Calculated properties

| Formula | Symmetry | Case | Theory | Remark | Result | measured |
|---|---|---|---|---|---|---|
| RhCo<sub>3</sub>Si<sub>4</sub> | R3 | - | PBE | without LO-TO splitting | maximum zone-center phonon frequency (no LO-TO splitting) 413 1/cm | - |
| ZrSn<sub>2</sub>S<sub>6</sub> | - | 2D slab | vdW-DF-cx | - | valence band maximum below the vacuum level 6.7 eV | - |
| tantalum diarsenide | I4/mmm | - | vdW-DF-C09 | - | electronic DOS in a window of about ±0.2 eV centered on the Fermi energy 0.456 states/eV per atom | - |
| ordered In<sub>0.6</sub>Ga<sub>0.4</sub>Sb | R3m | +0.75% (0001) biaxial strain | PBEsol | - | volume 33 Å^3/atom | - |
| TaS2 | - | sheet | r2SCAN | - | N(E<sub>F</sub>) 0.531 states/eV per atom | - |
| ordered ZrW<sub>0.5</sub>Mo<sub>0.5</sub>S<sub>4</sub> | Pm | +2% (001) biaxial strain | GFN1-xTB (tight binding) | doubtful: it relaxed to a cell whose proportions differ from the given one's by over 8% | E<sub>strained</sub> − E<sub>unstrained</sub> 8.227 meV/atom; avg. in-plane stress (+ = tension) 3.306 GPa | - |
| Cs2PdC2 | P-3m1 | at 2 GPa | PBE+rVV10L | - | volume 27 Å^3/atom | Cs2PdC2 (P-3m1) at ambient pressure: volume = 29.02 Å³/atom (diffraction) |
| L12 PtNi<sub>3</sub> | - | - | PBEsol | - | net magnetic moment μ 0.6 Bohr magnetons per atom | saturation moment per atom = 0.415 μB (Cu3Au type, 0 K, ordered state) |